[MACE-MPA-0 (machine-learned potential)] cadmoselite (CdSe): bulk elastic modulus = 39 GPa; vs experimental value: bulk modulus = 55 GPa
[PET-OMat-S (machine-learned potential)] HfNb3N4 in C2/c: bulk elastic modulus = 304 GPa
[GGA-PBEsol] CsI in Fm-3m: bulk elastic modulus = 10 GPa; vs experimental value: CsI (Pm-3m): bulk modulus = 12.2 GPa
[r2SCAN+SOC] hcp Cd in P63/mmc: bulk elastic modulus = 49 GPa; vs experimental value: bulk modulus = 46 GPa
[GGA-PBE] gamma′-Fe4C in Pm-3m: bulk elastic modulus = 236 GPa
[PET-OMat-S (machine-learned potential)] Sn5SSe4 in R-3m: bulk elastic modulus = 49 GPa
[GFN1-xTB (tight binding)] wurtzite InN in P63mc: bulk elastic modulus = 77 GPa; vs experimental value: bulk modulus = 139 GPa (wurtzite, from measured elastic constants)
[PET-OMat-S (machine-learned potential)] LiLu4InS8 in F-43m: bulk elastic modulus = 56 GPa
[GGA-PBEsol] Mg3Se2Te in P-3m1: bulk elastic modulus = 59 GPa
[GGA-PBE] B2 AlRh: bulk elastic modulus = 196 GPa
[GGA-PBEsol] B2 ErZn in Pm-3m (remark: not the ground state): bulk elastic modulus = 55 GPa
[PET-MAD-S 1.6+D3(BJ) (machine-learned potential)] NaAgSe in P4/nmm: bulk elastic modulus = 41 GPa
[MACE-MPA-0 (machine-learned potential)] Re2FeCu in Pmm2: bulk elastic modulus = 264 GPa
[r2SCAN+rVV10] B2NP in P-6m2: bulk elastic modulus = 95 GPa
[EAM (force field)] CoNi2Cu2 in R-3m: bulk elastic modulus = 146 GPa
[PET-OMAD-S (machine-learned potential)] TlInBi2 in P4/mmm: bulk elastic modulus = 44 GPa
[GGA-PBE] Ca3SnS in Pm-3m: bulk elastic modulus = 39 GPa
[MACE-MPA-0 (machine-learned potential)] ordered AuIn0.5Al1.5 in Fmm2: bulk elastic modulus = 85 GPa
[GGA-PBEsol] AuAg3 in Pm-3m, on the lattice of AuZn3: bulk elastic modulus = 267 GPa
[PET-MAD-S 1.6 (machine-learned potential)] K2LiAs in P63/mmc: bulk elastic modulus = 16 GPa
[PET-OMAD-S (machine-learned potential)] ordered Hf0.8Ti0.2N in C2/m: bulk elastic modulus = 238 GPa
[rigid-ion Morse (force field)] TiSiO4 in P2: bulk elastic modulus = 18 GPa
[rigid-ion Morse (force field)] SrAl2SnO6 in P4/mmm: bulk elastic modulus = 196 GPa
[EAM (force field)] Pt in Fm-3m: bulk elastic modulus = 237 GPa; vs experimental value: bulk modulus = 277 GPa (equation of state from compression to 100 GPa)